First-principles data

crystal & symmetry & system & theory & remark & result & experiment \\
\hline
ZnAl2SeTe3 & P1 & -0.75% uniaxial strain along [001] & r2SCAN & - & lattice constant a 5.949 Å; lattice constant b 5.950 Å; lattice constant c 7.089 Å; density 4.715 g/cm³; mean distance to the nearest neighbour 2.520 Å; shortest distance from Te to its first shell of neighbours 2.619 Å & - \\
GaInCu$_2$Te$_4$ & I$\bar{4}$, #82 & +2.25% (110) biaxial strain, out-of-plane dimension fixed & PBE0 & - & theoretical smallest direct gap 1.468 eV & GaInCu2Te4 (alloy, I-42d): band gap 1.27 eV (film, optical absorption) \\
Sn$_2$Eu$_3$Se$_2$Te$_3$ & R3m, #160 & - & MACE-MPA-0 (machine-learned potential) & - & lowest optical phonon at the zone centre (negative if imaginary) 24.80 cm⁻¹ & - \\
CuHg2As2O8 & P-1 & - & LDA & - & net magnetic moment 0.0 μB/atom & - \\
SnCo$_2$La$_2$Si & P4mm, #99 & - & r2SCAN & - & density of states within about 0.2 eV of the Fermi level 0.555 states/eV per atom; spin polarisation near the Fermi level -23.39 %; largest spin moment on one atom 1.493 μB & - \\
stannite-type ZnAg$_2$GeS$_4$ & - & - & MACE-MPA-0 (machine-learned potential) & - & formation energy -0.4 eV/atom & ZnAg2GeS4 (phase not stated): formation enthalpy -448.9 kJ/mol, or -0.5816 eV/atom (298.15 K, from equilibrium with GeS, Ge and ZnS, extrapolated from about 500 K, EMF of galvanic cells) \\
AlPt$_4$Ti & Cmmm, #65 & (001) biaxial strain, ε = +1% & PBEsol+DMFT & - & largest lasting moment of a d shell in the paramagnet 0.071 μB; largest instantaneous moment of a d shell 1.530 μB; mass enhancement of the quasiparticles 1.041 & - \\
T′-phase CuLa$_2$O$_4$ & - & (100) biaxial strain, ε = -2.25% & PBEsol & - & theoretical band gap 0.0 eV & - \\
OsRuSe4 & P21/c & - & mBEEF & doubtful: it includes the strain energy of another functional's geometry & formation energy -0.2 eV/atom & - \\
Mg2TiGeO6 & C2/m & - & PBEsol & - & formation energy -2.5 eV/atom & - \\
RbBC & P6$_3$/mmc, #194 & - & PET-MAD-S 1.6 (machine-learned potential) & - & shear modulus (Hill average) 104.2 GPa; Young's modulus (Hill average) 242.5 GPa; elastic constant C11 383.1 GPa; elastic constant C12 55.29 GPa; elastic constant C13 -10.13 GPa; elastic constant C33 276.2 GPa & - \\
Ti4RuAlN2 & P-6m2 & - & PET-MAD-S 1.6 (machine-learned potential) & - & volume 13 Å³/atom & - \\
PtPdW & Cmcm, #63 & (100) biaxial strain, ε = +3.6% & r2SCAN & - & theoretical band gap 0.0 eV & - \\
pyrite-type ZnSe2 & Pa-3 & - & r2SCAN & - & volume 21 Å³/atom & - \\
In2Ga4AsP3Sb2 & C2 & - & HSE06 & - & volume 25 Å³/atom & - \\
AlInPAs & P3m1, #156 & - & r2SCAN & - & lowest optical phonon at the zone centre (negative if imaginary) 44.57 cm⁻¹; mean electronic relative permittivity 8.885; long-wavelength refractive index (mean over directions) 2.981 & - \\
Mn$_2$Pd$_2$Sr$_2$Si$_3$Ge & C2, #5 & - & optB86b-vdW & - & theoretical band gap 0.0 eV & - \\
Ga$_8$P$_7$As & R3m, #160 & lattice parameters set to Al$_8$P$_7$As values & HSE06 & - & theoretical band gap 2.0 eV & - \\
AlGa$_3$P$_2$As$_2$ & Pmm2, #25 & - & PBEsol & - & lowest optical phonon at the zone centre (negative if imaginary) 68.03 cm⁻¹ & - \\
CuPtTa & P$\bar{6}$m2, #187 & - & MACE-MPA-0 (machine-learned potential) & - & elastic constant C44 41.26 GPa; Poisson's ratio (Hill average) 0.358; longitudinal speed of sound in a polycrystal 4.564 km/s; transverse speed of sound in a polycrystal 2.148 km/s; elastic Debye temperature 291.1 K & - \\
Mo$_2$ZrSiC$_4$ & P3m1, #156 & (10$\bar{1}$0) biaxial strain, ε = +0.5% & r2SCAN & - & lowest optical phonon at the zone centre (negative if imaginary) 84.40 cm⁻¹ & - \\
Al$_2$Au$_3$PdZr$_2$ & P3m1, #156 & - & r2SCAN & - & theoretical band gap 0.0 eV & - \\
AgIn2PSe2 & I-4m2 & +1% biaxial strain in the (001) plane, other dimensions held & PET-MAD-S 1.6 (machine-learned potential) & without LO-TO splitting & highest zone-center phonon frequency 301 cm-1 & - \\
Ag$_2$ScNaCl$_6$ & R3, #146 & (0001) biaxial strain, ε = -0.75% & PBEsol & - & lowest optical phonon at the zone centre (negative if imaginary) 38.03 cm⁻¹; mean electronic relative permittivity 3.909; long-wavelength refractive index (mean over directions) 1.977; birefringence (extraordinary less ordinary index) -0.024 & - \\